Within r2SCAN+rVV10, YInHfTe$_{5}$ in Pm, No. 6 is found to have an atomic volume of 34.5 Å3/atom. LiGdCl2 in P63/mmc was studied in r²SCAN, where its atomic volume equals 20.1 Å3/atom. Within r²SCAN, RbTi2As2 in I4/mmm is found to have an atomic volume of 26.4 Å3/atom. Within r2SCAN+rVV10, SnC in P$\bar{1}$, No. 2 is found to have a total magnetic moment per atom of 0.00 μ_B/atom. K$_{5}$BaNb$_{6}$O$_{18}$ in Immm, No. 71 was studied in r²SCAN, where its atomic volume equals 12.9 Å3/atom. Within GGA-PBEsol, Ru$_{3}$Rh (10$\bar{1}$1) in P6$_{3}$/mmc, No. 194 is found to have a work function Φ of 4.98 eV. Within r²SCAN, ScTi4Co3Pd12 in P4mm is found to have an atomic volume of 14.3 Å3/atom. Within r²SCAN, defect chalcopyrite CdGa$_{2}$Te$_{4}$ is found to have a density ρ of 5.51 g/cc, a decomposition energy ΔE$_{d}$ (compound minus competing phases) of -16 meV/atom and an E$_{coh}$ per atom of 2.73 eV per atom. In experiments on it, the density is 5.77 g/cm³ (defect chalcopyrite). Within r2SCAN+U, NiGeRuO5 in Cc is found to have a density ρ of 6.37 g/cc and a decomposition energy ΔE$_{d}$ (compound minus competing phases) of 112 meV/atom. YAl$_{3}$O$_{6}$ in C2/c, No. 15 was studied in diffusion Monte Carlo on cohesion (with LDA's fixed nodes), where its DMC atomization energy per atom equals 6.64 eV per atom. Within r2SCAN+rVV10, Cu5Te2F in P-1 is found to have a formation energy per atom of -0.30 eV per atom. Within r²SCAN, CaTh$_{2}$Sc in Pmmn, No. 59 is found to have an atomic volume of 32.5 Å3/atom. ordered LuVGe$_{0.25}$Si$_{0.75}$ in Amm2, No. 38 was studied in r²SCAN, where its abs((N_↑ − N_↓)/(N_↑ + N_↓)) at E$_{F}$ equals 5 %. Within r²SCAN, Ca$_{2}$SiO$_{4}$ in P4/mmm, No. 123 is found to have an atomic volume of 10.6 Å3/atom. Experiment gives Ca2SiO4 (P21/c) a volume of 12.37 Å³/atom (diffraction). Fe$_{2}$Co$_{12}$P$_{7}$ in P$\bar{6}$, No. 174 was studied in r²SCAN, where its atomic volume equals 10.9 Å3/atom. Within r2SCAN+rVV10, Co$_{3}$Ag$_{3}$Sb$_{4}$ in I$\bar{4}$3d, No. 220 is found to have an atomic volume of 19.1 Å3/atom.